DFT results

Crystal & Symmetry & System & Theory & Result & observed \\
\hline
antiperovskite Ca₃PbO & - & at p = 2 GPa & GGA-PBEsol & wavenumber of the lowest-lying optical phonon at the Brillouin zone centre (negative if imaginary) 99.05 cm⁻¹ & - \\
CsCl-type PdMg & Pm-3m, cubic & - & MACE-MPA-0 (machine-learned potential) & V/N 16.1 Å³/atom & volume 15.19 Å³/atom (diffraction) \\
Y3GaP4 & Pm-3m & - & r²SCAN & vL (polycrystal) 5.863 km/s; polycrystalline shear wave velocity 3.307 km/s; θD from the mean sound velocity 390.2 K & - \\
ordered In₀.₅Ga₀.₅Se & - & 2D sheet, +2.4% in-plane biaxial strain & HSE06@PBE & computed band gap Eg 1.94 eV & - \\